- Na3O(N3) in R-3m, #166: r2SCANh volume 14.0 A^3/atom
- LaSe3 in Pm-3m, #221: PBE volume 23.7 A^3/atom
- KNb5O8 in P4/m, #83: r2SCAN volume 12.8 A^3/atom
- Mn2RuPt in I4/mmm: PBE volume 13.6 A^3/atom
- Pb6Cr2O9 in R32, #155: r2SCAN volume 16.8 A^3/atom
- TlF2 in C2/c, #15: r2SCAN+rVV10 volume 17.4 A^3/atom
- HfMnSi in Pnma, #62: r2SCAN volume 15.6 A^3/atom
- NiMn2PtO6 in Cmmm: r2SCAN+U volume 10.3 A^3/atom
- InAlSi2O6 in C2, #5: r2SCAN volume 17.4 A^3/atom
- LiSc2AuSn2 in I-42d, #122: r2SCAN volume 21.9 A^3/atom
- RbKO in P-43m, #215: r2SCAN volume 23.6 A^3/atom
- silver antimony telluride in R-3m, #166: r2SCAN volume 28.4 A^3/atom; vs experiment: AgSbTe2 (P4/mmm): volume 27.91 Å³/atom (293 K, diffraction)
- Li2MnAlH6 in P-3m1: r2SCAN volume 8.9 A^3/atom
- MnCr2Se4 in Fd-3m, #227: r2SCAN volume 21.6 A^3/atom
- Ti3Fe9Si4 in R-3m, #166: r2SCAN volume 11.1 A^3/atom
- YAuGe in P63mc: PBE volume 21.2 A^3/atom; vs experiment: volume 20.52 Å³/atom (diffraction)